Task: estimate the HSE06@PBE result for a (010) slab of LaSbO4 (space group Pbcn, #60) (6.5 Å thick).
Answer: theoretical smallest direct gap 4.392 eV

Task: estimate the RPBE+D3 result for a 2D form of MgSn3O4 (space group Amm2, #38) (2 layers thick) (remark: doubtful).
Answer: IP 4.8 eV

Q: What does LDA give for Rb2GeS3 (space group C2/m)?
A: The theoretical largest gap near E_F is 2.032 eV and the theoretical HOMO-LUMO energy gap ΔE_HL is 2.032 eV.

Task: estimate the r²SCAN result for the (100) surface of Li2PbGeS4 (space group I-42m) (6.5 Å film).
Answer: electron affinity χ 4.3 eV

Q: What does PBEsol give for a 2D form of BN?
A: The electron affinity χ is 1.3 eV.

Q: What does LDA give for a neutral Ni-on-Co antisite (site 1 of 2) in Co3NiSi8 (space group I4/mmm) (24-atom cell)?
A: The density of states N(E) averaged over approximately E_F ± 0.4 eV is 0.239 states/eV per atom.

Task: estimate the PBE+D3(BJ) result for VSnS2Se2 (space group Pm, #6).
Answer: average interlayer spacing 5.700 Å

Task: estimate the LDA result for Pb at the Ba position in cubic BaF2 (1/8 substitution) (remark: doubtful: it includes the strain energy of another functional's geometry).
Answer: energy of substitution 4.9 eV

Task: estimate the HSE06@PBE result for a (11-20) slab of ZnSiN2 (space group P3m1, #156) (7.6 Å thick).
Answer: IP 6.2 eV

Task: estimate the PBEsol result for N at the O position in corundum-type In2O3 (16.7% N doping).
Answer: M_tot per cell 1 μ_B and maximum local spin moment 0.511 μ_B

In experiments on BaZrO3 (Pm-3m), the volume is 14.73 Å³/atom (diffraction).
Task: estimate the r2SCAN+D3(BJ)-ATM result for cubic perovskite BaZrO3.
Answer: V/N 15 Å³/atom

Q: What does PBE give for TaNbAs2O10 (space group P4mm, #99) (remark: doubtful: the cell and its end members may not have kept one structure)?
A: The alloy formation enthalpy from the P4/nmm parent compounds NbAsO5 and TaAsO5 is 1.937 meV atom⁻¹.

Q: What does PBE give for a neutral Si vacancy (site 9 of 9) in GeSi9 (space group Cm, #8) (30-atom supercell, Si-rich conditions) (remark: doubtful: it includes the strain energy of another functional's geometry)?
A: The E_f is 3.3 eV.

Q: What does PET-OMat-S+D3(BJ) (machine-learned potential) give for ZnAl2Se4 (space group I-4)?
A: The Voigt–Reuss–Hill shear modulus is 28.25 GPa, the VRH-averaged elastic modulus E is 69.87 GPa, the second-order elastic constant C11 is 64.99 GPa, the second-order elastic constant C12 is 30.73 GPa, the second-order elastic constant C13 is 34.13 GPa and the second-order elastic constant C33 is 70.72 GPa.

Q: What does PBEsol give for a (100) slab of tetragonal ZrAl3 (8.0 Å thick)?
A: The surface energy σ is 1.9 J m⁻².

Task: estimate the PBEsol result for a (001) slab of orthorhombic NiGe (space group Pnma, #62) (8.6 Å thick).
Answer: workfunction 4.6 eV